{"formula": "1:2 ordered perovskite barium magnesium niobium oxide", "xc": "r²SCAN", "separation between the self-trapped electron level and the bottom of the conduction band [eV]": 0.97, "E_ST (electron) [eV]": 0.15}
{"formula": "triclinic HgK", "sg": "P1̄", "case": "(100) surface plane", "xc": "r²SCAN", "vacuum work function [eV]": 2.1}
{"formula": "orthorhombic Cd₂OS", "sg": "Pna2₁", "xc": "r²SCAN+rVV10", "magnetization M [μ_B/atom]": 0.0}
{"formula": "monoclinic TaCuO₃", "sg": "C2/m", "xc": "r²SCAN", "ΔE_f [eV/atom]": -2.3}
{"formula": "rhombohedral CsKCl₂O₈", "sg": "R3̄m", "xc": "DD-RSH-CAM with spin-orbit coupling", "calculated smallest vertical gap relative to the band gap E_g, both from DD-RSH-CAM [eV]": 0.00}
{"formula": "NaGaTe2", "sg": "P1", "case": "no spin", "xc": "r²SCAN", "atomic volume [Å³ per atom]": 33}
{"formula": "D022-Ga₃Ti", "sg": "I4/mmm", "xc": "r²SCAN", "particle elongation (Gibbs–Wulff construction)": 1.09, "Wulff shape flatness": 1, "surface area fraction of the dominant form on the equilibrium crystal shape [%]": 35, "Wulff-averaged surface energy [J/m2]": 1.406, "formation energy ΔE_f for a 5 nm crystallite [eV/atom]": -0.228, "particle sphericity from the Wulff construction": 0.96}
{"formula": "hexagonal InPt", "sg": "P6/mmm", "xc": "r²SCAN+rVV10", "ΔE_f [eV/atom]": -0.6}
{"formula": "MgSb2O6", "sg": "P42/mnm", "case": "gap: HSE06, wavelength: 589, thickness: 500", "xc": "r²SCAN with independent particles and HSE06's gap, at 589 nm", "refractive index n at 589 nm (below the direct band gap)": 1.91, "refractive-index anisotropy Δn at 589 nm (when below the direct energy gap)": 0.078}
{"formula": "tetragonal TiPtSr₂O₆", "sg": "I4/m", "case": "(211) surface plane", "xc": "r²SCAN", "surface energy σ [J/m2]": 1.5}
{"formula": "stannite CZGeS", "xc": "r²SCAN", "r2SCAN electronic dielectric constant": 8.10, "measured": "Cu2ZnGeS4 (phase not stated): electronic permittivity 6.3 (Sellmeier extrapolation to infinite wavelength, spectroscopic ellipsometry)"}
{"formula": "Cu7MnCr8O32", "sg": "P-1", "xc": "r²SCAN+U, from the elastic constants", "polycrystalline P-wave velocity V_P [km/s]": 5.67, "v_t (polycrystal) [km/s]": 3.07, "Debye temperature θ_D calculated from elastic constants [K]": 438}
{"formula": "YScZr8N10", "sg": "P4/m", "xc": "r²SCAN", "magnetization M [μ_B/atom]": 0.0}
{"formula": "Li3LaP2", "sg": "P-3m1", "case": "(0001) surface", "xc": "r²SCAN", "surface energy σ [J/m2]": 0.6}
{"formula": "(As3S4)(AsF6)", "sg": "Pbcm", "xc": "r²SCAN+rVV10", "magnetization M [μ_B/atom]": 0.0}
{"formula": "KNaO", "sg": "P4/nmm", "case": "(100) surface", "xc": "r²SCAN", "surface energy σ [J/m2]": 0.5}
{"formula": "hexagonal perovskite barium nickel trioxide", "case": "(101̄0) surface plane, slab: large", "xc": "r²SCAN", "E_ad of H using r²SCAN [eV]": -0.89}
{"formula": "monoclinic CuHf₂Si₂", "sg": "C2/m", "xc": "r²SCAN", "ΔE_f [eV/atom]": -0.7}
{"formula": "tetragonal Zn₄AuSc", "sg": "I4̄m2", "xc": "r²SCAN", "calculated bandgap energy [eV]": 0.0}
{"formula": "NaLi2LaBi2", "sg": "P-3m1", "case": "interstitial Co", "xc": "r²SCAN+rVV10, against HSE06's band edges", "donor depth below E_c [eV]": 0.31, "distance of the deepest charge transition level from the closer band edge [eV]": 0.14}
{"formula": "tetragonal SnZn₂SiP₄", "sg": "I4̄", "case": "point defect Cu_{Zn}", "xc": "the study of a defect (r²SCAN, against HSE06's band edges)", "defect formation energy at mid-gap under the most favorable growth conditions [eV]": 0.20, "defect formation energy at mid-gap on the lowest-energy site under the most favorable growth conditions [eV]": 0.20}
{"formula": "cubic In₁₆PdZn₇O₃₂", "sg": "P4̄3m", "xc": "r²SCANh", "remark": "the magnetic order is undecided", "magnetization M [μ_B/atom]": 0.0}
{"formula": "cubic Al₃₂N", "sg": "P4̄3m", "case": "non-spin-polarized", "xc": "r²SCAN", "atomic volume [Å³ per atom]": 16}
{"formula": "orthorhombic Co₂LaGeC", "sg": "Cmcm", "xc": "r²SCAN", "mass density [g/cm^3]": 7.60, "E_compound − E_competing phases [meV per atom]": 76, "energy of cohesion [eV/atom]": 5.30, "DOS at E_F [per eV per atom]": 0.39}
{"formula": "SrSnTeO6", "sg": "P312", "xc": "HSE", "ΔE_f [eV/atom]": -1.8}
{"formula": "Mg2ZnTe3", "sg": "Cc", "case": "start: r²SCAN", "xc": "GW (G0W0@r²SCAN)", "calculated bandgap energy [eV]": 3.5}
{"formula": "hexagonal CuK₃Rb₂As₂", "sg": "P6₃/mmc", "case": "(101̄0) surface plane", "xc": "r²SCAN", "E_ad of H using r²SCAN [eV]": 0.10, "E_ad of O using r²SCAN [eV]": -0.06, "r2SCAN adsorption energy of H relative to that of O [eV]": 0.16}
{"formula": "Nb3NiSi3", "sg": "C2/m", "xc": "GGA-PBEsol", "ΔE_f [eV/atom]": -0.7}
{"formula": "rhombohedral HfSrP₂", "sg": "R3̄m", "xc": "RPA on RPBE's orbitals, for r²SCAN's lowest face", "γ_RPA [J/m2]": 0.73}
{"formula": "triclinic Al₂Fe₃Si₃", "sg": "P1̄", "xc": "r²SCAN", "bulk elastic modulus [GPa]": 187, "measured": "bulk modulus 152 GPa (polycrystal, 98% dense, ultrasonic sound velocities)"}
{"formula": "rhombohedral Y₆O", "sg": "R3̄", "xc": "r²SCAN", "remark": "the magnetic order is undecided", "magnetization M [μ_B/atom]": 0.5}
{"formula": "orthorhombic SrZnO₂ (strontium zincate)", "sg": "Pnma", "case": "(012) surface plane", "xc": "r²SCAN", "surface energy σ [J/m2]": 1.1}